Simulation summary

HSE06 predicts that a (001)-oriented PtSbAs surface (#198) (d_slab = 6.2 Å) (remark: doubtful: it includes the strain energy of another functional's geometry) has a surface energy σ of 0.89 J m-2.

HSE06 predicts that a P atom occupying a N lattice site (P_N) in FeRhCo₂N (#10) (1 out of 6) has a D(E) averaged from about 0.4 eV below to about 0.4 eV above EF of 0.247 states/eV per atom, a spin polarization near EF of -42.94 %, a net μ_spin per cell of 46.38 μ_B and a highest spin magnetic moment among all atomic sites of 3.500 μ_B.

mBEEF predicts that PtTa₂Se₆ (#12) has a D(E) averaged from about 0.2 eV below to about 0.2 eV above EF of 0.149 states/eV per atom.

PBEsol gives Mg₇BiTe₈ (#115) (distant dopant pair) (remark: doubtful: the moment doesn't fit the electron count, so bands are partly filled on this k-mesh) a net μ_spin per cell of 1.75 μ_B and a highest spin magnetic moment among all atomic sites of 0.282 μ_B.

HSEsol gives a N atom occupying an O lattice site (N_O) (site 4 of 4) in SrCaSn₂O₆ (#31) (1 out of 24) a calculated widest band gap in the vicinity of the Fermi level of 2.304 eV, a calculated energy separation between the highest filled and lowest empty states of 2.304 eV, a net μ_spin per cell of 1 μ_B and a highest spin magnetic moment among all atomic sites of 0.742 μ_B.

SCAN+rVV10 predicts that a (0001)-oriented Ni₃Fe surface (#194) (d_slab = 6.0 Å) has a net spin moment of 1.33 μB/atom.

PET-OMat-S (machine-learned potential) predicts that Ca₂Zn₃Al (#194) has a lowest Γ-point phonon frequency excluding acoustic modes (imaginary reported as negative) of 76.40 1/cm.

HSE06 gives the (100) surface of Mg4Zr5 (I4/mmm) (18.8 Å film) (remark: doubtful: it includes the strain energy of another functional's geometry) a surface energy σ of 1.54 J m-2.

PBEsol gives a Sn atom occupying a Bi lattice site (Sn_Bi) in AuBiOS (#67) (1 out of 8) a D(E) averaged from about 0.4 eV below to about 0.4 eV above EF of 0.151 states/eV per atom.

r2SCAN gives a neutral Ga monovacancy (V_Ga) (site 1 of 2) in InGaN₂ (#38) (32-atom simulation cell, with respect to the elemental phases) an E_form of 7.03 eV.

r²SCAN+D3(BJ)+SOC predicts that a (11-20)-oriented Ga₄NP₂As surface (#156) (d_slab = 7.4 Å) has a VBM depth below vacuum of 5.43 eV.

PBEsol gives neutral antisite Ca on the Mg sublattice (Ca_Mg) (4-fold site) in CaMg₂AsSb (#156) (45-atom simulation cell, with respect to the elemental phases) an E_form of -0.22 eV.

HSE06 predicts that a Hf atom occupying a Sn lattice site (Hf_Sn) in Ba₂ScSnO₆ (#225) (1 out of 4) has a D(E) averaged from about 0.4 eV below to about 0.4 eV above EF of 0.579 states/eV per atom.

r2SCAN gives a neutral Ca interstitial (Caᵢ) in CaCuSn (#62) (24 atoms/cell) a D(E) averaged from about 0.4 eV below to about 0.4 eV above EF of 0.419 states/eV per atom.

r2SCAN gives CaMgFe6O10 (Amm2) a D(E) averaged from about 0.4 eV below to about 0.4 eV above EF of 0.294 states/eV per atom, a spin polarization near EF of -98.96 % and a highest spin magnetic moment among all atomic sites of 4.010 μ_B.

HSE06 gives SrAg₂S₂ (#164) a calculated direct band gap of 1.831 eV and a reciprocal of the direction-averaged inverse hole effective mass of 0.438 m₀.

LDA gives a (001)-oriented barium orthogermanate surface (#139) (d_slab = 6.5 Å) an EA of 1.26 eV.

r²SCAN+D3(BJ) gives Al substituting for Zn (site 5 of 7) in CdZn7Te8 (P3m1) (1 in 21) (remark: doubtful: it includes the strain energy of another functional's geometry) a substitutional energy of 1.49 eV.

r2SCAN predicts that BaPd₂Au₄ (#139) has a cell length a of 7.115 Å, a c lattice constant of 5.534 Å, a ρ_calc of 13.49 g/cm^3, an avg. NN distance rNN of 2.819 Å and a shortest interatomic distance of 2.767 Å.

r2SCAN predicts that Mo substituting for Ti in TiNb2Al2 (P4/mbm) (1 in 6) has a substitutional energy of 0.33 eV.

HSE06 gives Y₃Pt₂Ni (#123) a calculated electronic band gap of 0.00 eV.

optB88-vdW gives a Se atom occupying a S lattice site (Se_S) (6-fold site) in ScTl₂BiS₄ (#10) (1 out of 16) (remark: doubtful: it includes the strain energy of another functional's geometry) a substitutional energy of 0.40 eV.

r²SCAN+rVV10 predicts that a (110)-oriented germanium dioxide surface (#12) (d_slab = 11.3 Å) has a VBM depth below vacuum of 7.46 eV.

PBEsol predicts that a (001)-oriented Ti₅Co₆Cu surface (#71) (d_slab = 6.0 Å) has an electron work function of 4.61 eV.

PBEsol predicts that LiSn₇Se₈ (#69) (small pair separation) (remark: doubtful: the k-mesh, or the interpolation on it, may be too coarse) has an E(pair) − E(isolated defects) of 0.206 eV.

SCAN+rVV10 predicts that a N atom occupying an O lattice site (N_O) in strontium indate (#227) (1 out of 16) (remark: doubtful: it includes the strain energy of another functional's geometry) has a substitutional energy of 4.98 eV.

r2SCAN predicts that a (010)-oriented V₃Mo surface (#63) (d_slab = 4.2 Å) has a surface energy σ of 2.79 J m-2.

PBEsol+U gives neutral antisite S on the Ge sublattice (S_Ge) in CuCrGeS₄ (#12) (28 atoms/cell) a calculated widest band gap in the vicinity of the Fermi level of 0.349 eV and a calculated energy separation between the highest filled and lowest empty states of 0.349 eV.

PBEsol predicts that an Au atom occupying a Zn lattice site (Au_Zn) (4-fold site) in Sr₂Pt₄Zn₃Ga (#21) (1 out of 9) has a D(E) averaged from about 0.4 eV below to about 0.4 eV above EF of 0.316 states/eV per atom.

PBEsol gives neutral antisite P on the In sublattice (P_In) (site 1 of 7) in In₇P₆As (#1) (28 atoms/cell) a mean outward displacement of first-shell atoms from the defect site of -0.136 Å and a largest displacement magnitude among host-lattice atoms of 0.179 Å.

r2SCAN gives Cs₂Li₂TiO₄ (#2) a cell length a of 5.795 Å, a b-axis lattice constant of 5.902 Å and a c lattice constant of 9.386 Å. When Cs2Li2TiO4 (P-1) is measured, a = 5.826 Å (powder, Guinier-Simon X-ray diffraction, on the paper's own axes).

PBEsol gives a N atom occupying a S lattice site (N_S) (site 1 of 2) in YCuS₂ (#19) (1 out of 16) (remark: doubtful) a net μ_spin per cell of 0.434 μ_B and a highest spin magnetic moment among all atomic sites of 0.058 μ_B.